[HSE06@PBE] M'-YTaO4 in P2/c, -1% biaxial strain in the (100) plane: calculated smallest direct gap = 6.362 eV; vs measured: unstrained YTaO4 (C2/c): band gap = 5.0 eV (transmittance)
[GGA-PBE] HfTaC2 in R-3m, +1.6% uniaxial strain along [1-100]: lattice constant c = 15.76 Å, density = 13.36 g/cm³, mean distance to the nearest neighbour = 2.265 Å, shortest distance from Hf to its first shell of neighbours = 2.307 Å, longest distance from Hf to its first shell of neighbours = 2.323 Å, mean transverse strain = -0.338 %; vs measured: unstrained Ta0.5Hf0.5C (alloy, rock salt, Fm-3m): density = 13.6 g/cm³ (X-ray diffraction)
[DFT-LDA] Ga3AlP4 in R3m: volume = 19.8 Å³/atom
[WC] ZrNb4C2N3 in R3m: density of states within about 0.2 eV of the Fermi level = 0.404 states/eV per atom